Calculated properties

## lithium orthoniobate [Pmn21, no. 31]
PBEsol results
clamped-ion dielectric permittivity ε(∞): 3.26
lowest optical phonon frequency ω_opt(Γ): 112 cm⁻¹
highest zone-centre phonon wavenumber with the longitudinal-optical (LO) correction: 853 cm⁻¹

## HfRb3SbS2 [Cm, no. 8]
PBE results
E_form: -0.94 eV per atom

## BaV2O6 [C2/m]
HSE06 results
calculated VBM–CBM gap: 3.95 eV

## IrLu3SiTe2 [R3m, no. 160]
r2SCAN results
density: 9.74 g/cm3
energy relative to the most stable decomposition products: 17 meV per atom
cohesive energy (E_coh): 5.49 eV per atom
density of states at the Fermi level: 0.42 per eV per atom

## RbCdIn6 intermetallic [P4/mmm, no. 123]
r2SCAN+rVV10 results
net spin moment: 0.00 Bohr magnetons per atom

## barium magnesium carbonate [R-3c, no. 167], temperature: 300
Boltzmann equation in r2SCAN results
mean relative phonon linewidth at 300 K (r2SCAN): 26.7 %

## Rh6ZrSiB3 [P-6m2, no. 187]
r2SCAN results
density: 9.46 g/cm3
energy relative to the most stable decomposition products: 188 meV per atom
cohesive energy (E_coh): 6.12 eV per atom
density of states at the Fermi level: 0.59 per eV per atom

## cesium zirconium chloride [Fm-3m, no. 225]
r2SCAN results
ε(0): 6.0

## lithium hafnium fluoride (LiHfF5) [C2/c, no. 15]
r2SCAN results
net spin moment: 0.00 Bohr magnetons per atom

## potassium indium aluminum fluoride (K2In2Al3F13) [P-1, no. 2]
r2SCAN with spin-orbit coupling results
spin splitting at the top of the valence band with the r2SCAN meta-GGA: 0.000 meV
α_R (VBM, r2SCAN): 0.00 eV Å
conduction-band-edge spin splitting calculated with r²SCAN: 0.000 meV
α_R (CBM, r2SCAN): 0.00 eV Å
valley splitting Δ_v of the valence band edge at the r²SCAN level: 0.000 meV

## MgCaN2H2 [P3m1, no. 156]
r2SCAN results
density: 2.42 g/cm3
energy relative to the most stable decomposition products: 156 meV per atom
cohesive energy (E_coh): 3.68 eV per atom

## lithium indium hydride (Li3InH) [Pm-3m, no. 221]
PBE results
E_form: -0.25 eV per atom

## Mn2K2SbP [P4mm, no. 99]
r2SCAN results
density: 3.61 g/cm3
energy relative to the most stable decomposition products: 31 meV per atom
cohesive energy (E_coh): 2.95 eV per atom

## SnIF [Pnma, no. 62]
r2SCAN+rVV10 results
E_form: -1.47 eV per atom

## boron thiophosphate [I222, no. 23]
HSE06+D3 results
calculated smallest direct band-gap energy E_g,dir: 3.39 eV
density: 2.25 g/cm3
energy relative to the most stable decomposition products: -43 meV per atom
experiment: density 1.98 g/cm³ (α, orthorhombic, experimental, not X-ray); BPS4 (alloy, Ibam): band gap 3.3 eV (UV-vis-NIR spectroscopy)

## bismuth gallium selenide (Bi4Ga2Se9) [C2/m, no. 12]
r2SCAN results
clamped-ion dielectric permittivity ε(∞): 10.29

## Mg2Ru2Al intermetallic [I4/mmm, no. 139]
PBEsol results
density: 5.92 g/cm3
density of states at the Fermi level: 1.10 per eV per atom

## beryllium arsenide [Pmma, no. 51]
r2SCAN results
density: 3.95 g/cm3
cohesive energy (E_coh): 3.52 eV per atom

## gallium niobium chloride (GaNbCl7) [Immm, no. 71]
r2SCAN+D4 results
net spin moment: 0.00 Bohr magnetons per atom

## Na2OHBr [P21/m, no. 11]
HSE06 results
calculated VBM–CBM gap: 4.97 eV

## Ge2ON2 [Cmc21, no. 36]
HSE06 results
calculated smallest direct band-gap energy E_g,dir: 4.56 eV

## cadmium indium telluride (Cd3In2Te6) [Cm, no. 8]
r2SCAN with spin-orbit coupling results
α_R (VBM, r2SCAN): 0.09 eV Å
valley splitting Δ_v of the valence band edge at the r²SCAN level: 0.000 meV

## IrZn intermetallic [C2/m, no. 12]
r2SCAN results
density: 15.41 g/cm3
energy relative to the most stable decomposition products: -18 meV per atom
cohesive energy (E_coh): 4.54 eV per atom
density of states at the Fermi level: 0.26 per eV per atom

## zinc gold chloride (ZnAu2Cl4) [P42/nnm, no. 134]
HSE06, on the structure from r2SCAN+rVV10 results
ε_∞ (HSE06): 3.66

## AuAl intermetallic [Pnma, no. 62]
r2SCAN+rVV10 results
atomic volume: 17.1 Å3/atom

## sodium copper hydride (NaCuH3) [Pm-3m, no. 221]
r2SCAN results
energy relative to the most stable decomposition products: 54 meV per atom
density of states at the Fermi level: 0.11 per eV per atom

## LuZn12 intermetallic [I4/mmm, no. 139]
r2SCAN results
incompressibility: 97 GPa

## NaIn2 intermetallic [Cmcm, no. 63]
PBEsol results
density: 5.51 g/cm3
density of states at the Fermi level: 0.23 per eV per atom

## CsMgAuTe2 [I-4m2]
HSE06 results
calculated smallest direct band-gap energy E_g,dir: 1.81 eV

## baddeleyite-type niobium oxynitride [P21/c, no. 14]
r2SCAN results
remark: without LO-TO splitting
highest-frequency Γ mode without LO–TO splitting: 809 cm⁻¹

## BeNa24Te7F12 [P-43m, no. 215]
HSE06 results
K_HSE06: 33 GPa
shear modulus calculated with the HSE06 hybrid functional: 22 GPa
elastic modulus E at the HSE06 level: 53 GPa

## Nb6SnBi [Pm-3], (221) surface
PBEsol results
surface energy σ: 2.08 J/m^2